First-principles data

HSE06 predicts that Cs₂SeS₂ (space group Cmc2₁) (-1% uniaxial strain along [001]) has a calculated VBM–CBM gap of 2.2 eV. r2SCAN+D3(BJ) gives GaAlSe3 (space group Cmc21) (+2% uniaxial strain along [001], other dimensions held) an average electron effective mass of 0.19 m0. r2SCAN gives half-Heusler HfPtPb a volume of 22 Å3/atom. Experiment gives Ba2InO3F (P4/nmm) a band gap of 4.28 eV (powder, diffuse reflectance). HSE06 gives Ba₂InO₃F (space group P4/nmm) a calculated VBM–CBM gap of 3.6 eV.